Simulation summary

crystal  space group  system  lab value  method  volume [Å³ per atom]
Ti3IrSi4  Pm  -3% uniaxial strain along [001]  -  DFT (LDA)  13.7
hafnium tungsten nitride (HfWN2)  P-3m1, No. 164  -  -  DFT (r2SCAN)  10.9
tantalum niobium carbide (TaNb4C5)  C2/m, No. 12  uniaxially strained by +3% along [010]  -  PET-OMAD-S (machine-learned potential)  11.1
tin germanide (SnGe)  R3m, No. 160  (0001)-plane biaxial strain: -0.8%  -  MACE-MPA-0 (machine-learned potential)  28.9
SrMn2SbBi  P3m1, No. 156  -  -  DFT (LDA)  25.2
PTaO4  Cmmm  -  -  MACE-MPA-0+D3(BJ) (machine-learned potential)  10.0
Ag-Cu-Sn compound Ag3Cu3Sn2  Pmm2, No. 25  (001)-plane biaxial strain: -1.5%  -  DFT-PBEsol  16.0
L10 FeNi  -  (001)-plane biaxial strain: +1%  unstrained FeNi (P4/mmm): volume = 11.49 Å³/atom (diffraction)  AM05  10.8
W5Ge3Si7  Fmm2, No. 42  (001)-plane biaxial strain: +2.25%  -  MACE-MPA-0 (machine-learned potential)  14.5
TaWSe2Te2  P-6m2  -1% uniaxial strain along [1-100]  -  optB88-vdW  24.8
Tl4C3  R-3m  -  -  DFT-PBEsol  18.9
zirconium carbide (Zr3C)  R-3c, No. 167  -  -  DFT-PBEsol  18.4
Y-Co-Al compound Y2CoAl8  P4/mmm, No. 123  at a pressure of 15 GPa  -  CHGNet 0.3.0 (machine-learned potential)  16.0
Cd2SSe  R-3m, No. 166  -  -  rev-vdW-DF2  22.3
tin oxide (SnO2)  P6222, No. 180  -  SnO2 (P42/mnm): volume = 11.91 Å³/atom (diffraction)  SevenNet-0 (machine-learned potential)  23.4
Al2B2N3As  R3m, No. 160  at a pressure of 3 GPa  -  PBE+D3(BJ)  9.9
scandium indium nitride (ScInN2)  P4/mmm, No. 123  -  -  DFT-PBE  12.3
TaZrCN  R3m  -  -  SevenNet-0 (machine-learned potential)  11.8
Fe-Pd-Co compound FePdCo2  I4/mmm, No. 139  (001)-plane biaxial strain: -1.2%  -  CHGNet 0.3.0 (machine-learned potential)  12.3
HgCdSTe  R3m  -0.75% biaxial strain in the (10-10) plane  -  Stillinger-Weber (force field)  28.7
Te-I  -  uniaxially strained by -1% along [1-100]  unstrained Te (P3121): volume = 34.00 Å³/atom (diffraction)  DFT (LDA)  31.2
InAlNSb  P-4m2, No. 115  -  -  MACE-MPA-0 (machine-learned potential)  20.7
cubic perovskite BaZrO3  -  -  volume = 14.73 Å³/atom (diffraction)  DFT-PBE  15.3
MnP-type NiSi  Pnma  at 2 GPa  NiSi (Pnma) at ambient pressure: volume = 12.09 Å³/atom (diffraction)  PET-OMAD-S (machine-learned potential)  11.7
lutetium copper sulfide (Lu2CuS4)  I4/mmm, No. 139  -  -  MACE-MPA-0 (machine-learned potential)  19.7
Si  C2/m, No. 12  -  Si (Fd-3m): volume = 20.02 Å³/atom (diffraction)  DFT-PBE  21.3
InYTeSe  Ima2  -  -  DFT (r2SCAN)  30.2
strontium niobium oxide (SrNbO3)  Imma, No. 74  -  SrNbO3 (Pnma): volume = 13.07 Å³/atom (diffraction)  DFT-PBE  13.3
wurtzite GaAs  -  (0001)-plane biaxial strain: +1.5%  unstrained GaAs (F-43m): volume = 22.59 Å³/atom (diffraction)  MACE-MPA-0 (machine-learned potential)  24.3
vanadium nitride (VN)  P4/nmm, No. 129  at a pressure of 8 GPa  VN (Fm-3m) at ambient pressure: volume = 8.82 Å³/atom (293 K, diffraction)  vdW-DF-cx  8.4
Ge3C  P-3m1  -  -  DFT (LDA)  17.3
AgSbHf2O6  R3  -  -  PBE+U  16.0